{"formula": "zinc-blende GaSb", "sg": "F-43m", "measured": "highest zone-centre phonon = 226 cm⁻¹ (by Raman scattering, on a bulk sample)", "xc": "TPSS", "remark": "without LO-TO splitting", "top optical phonon [cm-1]": 212}
{"formula": "Ti3VSi8", "sg": "Amm2, No. 38", "xc": "GGA-PBEsol", "density of states within about 0.4 eV of the Fermi level [states/eV per atom]": 0.400}
{"formula": "TaZrPb2O6", "sg": "Fm-3m, No. 225", "xc": "MACE-MPA-0 (machine-learned potential)", "longitudinal speed of sound in a polycrystal [km/s]": 4.975, "transverse speed of sound in a polycrystal [km/s]": 2.449, "elastic Debye temperature [K]": 337.5}
{"formula": "SrAl4", "sg": "I4/mmm", "case": "+1.6% biaxial strain in the (100) plane", "measured": "unstrained SrAl4 (BaAl4 type, I4/mmm): c = 11.203 Å; unstrained SrAl4 (I4/mmm): density = 2.948 g/cm³ (X-ray density)", "xc": "GGA-PBEsol", "lattice constant c [Å]": 11.38, "density [g/cm³]": 2.928, "mean distance to the nearest neighbour [Å]": 2.800, "shortest distance from Sr to its first shell of neighbours [Å]": 3.389, "longest distance from Sr to its first shell of neighbours [Å]": 3.642, "strain normal to the (100) plane [%]": -1.440}
{"formula": "ordered GaAs0.8Sb0.2", "sg": "Cm, No. 8", "case": "+4.5% uniaxial strain along [010]", "xc": "PET-OMat-S (machine-learned potential)", "energy relative to the unstrained cell [meV/atom]": 13.33, "uniaxial stress, positive in tension [GPa]": 3.676}
{"formula": "TiHf3CN3", "sg": "P4mm, No. 99", "case": "+2% biaxial strain in the (110) plane, other dimensions held", "xc": "rev-vdW-DF2", "calculated band gap [eV]": 0.00}
{"formula": "SnSi2O6", "sg": "C2, No. 5", "case": "+3% uniaxial strain along [100]", "xc": "rigid-ion Morse (force field)", "energy relative to the unstrained cell [meV/atom]": 2.098, "uniaxial stress, positive in tension [GPa]": 1.702}
{"formula": "NbWS2Se2", "sg": "P3m1, No. 156", "xc": "GFN1-xTB (tight binding)", "lowest optical phonon at the zone centre (negative if imaginary) [cm⁻¹]": 14.59}
{"formula": "Sn4Ge2Se3Te3", "sg": "P2/m", "xc": "PET-MAD-S 1.6 (machine-learned potential)", "energy of formation [eV/atom]": -0.22}
{"formula": "kesterite SnZnCu2Se4", "sg": "I-4, No. 82", "case": "+1% biaxial strain in the (001) plane", "measured": "unstrained SnZnCu2Se4 (I-4): a = 5.692, c = 11.344 Å (powder X-ray diffraction), density = 5.67 g/cm³", "xc": "GGA-PBE", "lattice constant a [Å]": 5.827, "lattice constant c [Å]": 11.39, "density [g/cm³]": 5.384, "mean distance to the nearest neighbour [Å]": 2.475, "shortest distance from Zn to its first shell of neighbours [Å]": 2.504, "longest distance from Zn to its first shell of neighbours [Å]": 2.504}
{"formula": "Fe2CoNi", "sg": "P4/mmm", "case": "-0.5% biaxial strain in the (100) plane", "xc": "MEAM (force field)", "volume [Å³/atom]": 11.5}
{"formula": "ordered SnSe0.5Te0.5", "sg": "P4/mmm, No. 123", "case": "on the lattice of Ge2SeTe", "xc": "r²SCAN", "density of states within about 0.2 eV of the Fermi level [states/eV per atom]": 0.093}
{"formula": "TaMoSe4", "sg": "P-3m1", "case": "-1.5% biaxial strain in the (0001) plane", "xc": "PBE+D3(BJ)", "volume [Å³/atom]": 20.0}
{"formula": "Sr7Ni2MnO12", "sg": "C2", "xc": "PBE+U", "largest spin moment on one atom [μB]": 3.870}
{"formula": "ordered Sn0.2Si0.8", "sg": "R3m, No. 160", "xc": "MACE-MPA-0 (machine-learned potential)", "volume [Å³/atom]": 23.3}
{"formula": "AlInO3", "sg": "R32, No. 155", "case": "-0.8% biaxial strain in the (11-20) plane", "xc": "GGA-PBEsol", "strain normal to the (11-20) plane [%]": 0.657}
{"formula": "SnLi4S3O", "sg": "Cmc2_1, No. 36", "xc": "GGA-PBE", "density [g/cm³]": 2.707, "mean distance to the nearest neighbour [Å]": 2.155, "lattice constant a [Å]": 9.712, "lattice constant b [Å]": 8.835, "lattice constant c [Å]": 7.396, "mean distance from the Sn site to its first shell of neighbours [Å]": 2.039}
{"formula": "In3Y2BP6", "sg": "Cm, No. 8", "xc": "GGA-PBE", "density [g/cm³]": 4.135, "mean distance to the nearest neighbour [Å]": 2.411, "lattice constant a [Å]": 14.56, "lattice constant b [Å]": 4.089, "lattice constant c [Å]": 9.772, "β of the conventional cell [°]": 97.09}
{"formula": "ordered AlP0.5As0.25Sb0.25", "sg": "R3m, No. 160", "xc": "GGA-PBE", "density [g/cm³]": 3.215, "mean distance to the nearest neighbour [Å]": 2.439, "lattice constant a [Å]": 4.054, "lattice constant c [Å]": 39.90, "mean distance from the Al site to its 4 nearest neighbours [Å]": 2.490}
{"formula": "CuInH2O2", "sg": "C2, No. 5", "xc": "r²SCAN+D4", "density of states within about 0.2 eV of the Fermi level [states/eV per atom]": 0.025}
{"formula": "Al3Mg5", "sg": "C2, No. 5", "xc": "LDA", "volume [Å³/atom]": 19.2}
{"formula": "AlGaInP3", "sg": "Imm2, No. 44", "case": "+3% biaxial strain in the (001) plane", "xc": "GGA-PBE", "hole mass (harmonic mean over directions) [m_e]": 0.268, "energy relative to the unstrained cell [meV/atom]": 13.59, "mean in-plane stress, positive in tension [GPa]": 3.072}
{"formula": "TaSiAs", "sg": "P4/nmm, No. 129", "measured": "volume = 16.03 Å³/atom (diffraction)", "xc": "PET-OMAD-S (machine-learned potential)", "volume [Å³/atom]": 15.8}
{"formula": "Mo6WC7", "sg": "Cm, No. 8", "xc": "PET-OMat-S (machine-learned potential)", "remark": "without LO-TO splitting", "top optical phonon [cm-1]": 651}